Calculated properties

crystal, symmetry, method, result, experiment
GdPdBi, F-43m, r2SCAN+D4, lattice parameter a 6.707 Å, "a = 6.691 Å (300 K, powder X-ray diffraction)"
hexagonal Mn₃Sn, "P6₃/mmc, #194", vdW-DF3-opt2, lattice parameter a 5.439 Å; lattice constant c 4.323 Å, "a = 5.67, c = 4.53 Å (diffraction)"
tetragonal HfAu, "P4/nmm, #129", vdW-DF2, lattice parameter a 3.597 Å; lattice constant c 6.556 Å, a = 3.46 Å (TiCu type (B11))
K2Mg(CO3)2, R-3m, LDA, lattice parameter a 5.085 Å; lattice constant c 16.564 Å, "a = 5.155, c = 17.31 Å (298 K, synchrotron powder XRD)"